First-principles data

When rhombohedral boron nitride (+1% biaxial strain in the (0001) plane) is calculated with rev-vdW-DF2 (remark: without LO-TO splitting), the highest zone-center phonon frequency is 1289 cm-1. In the lab, unstrained BN (rhombohedral, ABC stacking, R3m) shows a highest zone-centre phonon of 1366 cm⁻¹ (powder, Raman spectroscopy).
When NaAgGa2Te4 (I-4) is calculated with PBEsol, the volume is 32 Å³/atom.
When BiCuO2 (C2/m, No. 12) is calculated with LDA, the formation energy is -0.9 eV/atom.
We ran GFN1-xTB (tight binding) on Si9Sn (Imm2, No. 44) and found that its calculated smallest direct gap is 0.388 eV.